At the GFN1-xTB (tight binding) level, W3HfS8 (P-6m2, No. 187) shows a B_0 of 58 GPa.
As measured, Ag (Fm-3m) has a bulk modulus of 101.2 GPa (single crystal, from literature single-crystal elastic constants). At the PW91 level, Ag (Fm-3m) shows a B_0 of 93 GPa.
At the PBE level, MoSi2-type FeAl2 (I4/mmm, No. 139) shows a B_0 of 147 GPa.
At the PET-OMAD-S (machine-learned potential) level, Mo2PtAg (Pmm2) shows a B_0 of 242 GPa.
According to SevenNet-0 (machine-learned potential), SnSi3 (R3m) (on the lattice of GeSi3) has a B_0 of 114 GPa.
According to PET-OMat-S (machine-learned potential), In5ScN6 (P31m, No. 157) has a B_0 of 121 GPa.
At the LDA level, zinc metastannate (R32, No. 155) shows a B_0 of 187 GPa.
According to SevenNet-l3i5 (machine-learned potential), SnSi9 (I-4m2) has a B_0 of 79 GPa.
At the PBEsol level, CaPb3Se2S2 (P4/mmm, No. 123) shows a B_0 of 57 GPa.
According to PBEsol, InGaSe3 (R32) has a B_0 of 68 GPa.
At the PET-OMAD-S (machine-learned potential) level, Li2PbPAs (P4mm) shows a B_0 of 42 GPa.
According to PBE, Ga3As2Sb (Pm) (on the lattice of Al3As2Sb) has a B_0 of 56 GPa.
Experiment gives PbZrO3 (orthorhombic (I), Pbam) a bulk modulus of 154 GPa (K0' fixed at 4, Birch-Murnaghan fit, X-ray diffraction). According to PBE, cubic PZO has a B_0 of 157 GPa.
At the PBE level, Cs2Pb2Br3I3 (Pmmm, No. 47) shows a B_0 of 16 GPa.
At the PET-OMAD-S (machine-learned potential) level, YHg (Pm-3m, No. 221) shows a B_0 of 67 GPa.
At the PET-OMAD-S (machine-learned potential) level, thallium gallium telluride (R-3m, No. 166) shows a B_0 of 44 GPa.
At the PET-OMAD-S (machine-learned potential) level, Ga2Al3BAs6 (P3m1, No. 156) shows a B_0 of 74 GPa.
According to MACE-MPA-0 (machine-learned potential), CoPd2NiGe4 (Pm, No. 6) has a B_0 of 126 GPa.
At the PET-OMat-S (machine-learned potential) level, NbW3Si8 (Immm, No. 71) shows a B_0 of 204 GPa.
According to MACE-MPA-0 (machine-learned potential), HfTiN2 (P4/mmm, No. 123) (cell parameters taken from HfZrN2) has a B_0 of 183 GPa.
At the MACE-MPA-0 (machine-learned potential) level, HfZrTiN3 (P3m1) shows a B_0 of 260 GPa.
Measurements on Al2O3 (phase not stated) find a bulk modulus of 252.1 GPa (adiabatic, ultrasonic). According to rigid-ion Morse (force field), aluminum oxide (R3m, No. 160) has a B_0 of 246 GPa.
At the GFN1-xTB (tight binding) level, Al2PAs (P3m1, No. 156) shows a B_0 of 68 GPa.
At the MACE-MPA-0 (machine-learned potential) level, Ba2HfNbO6 (P4/mmm) shows a B_0 of 155 GPa.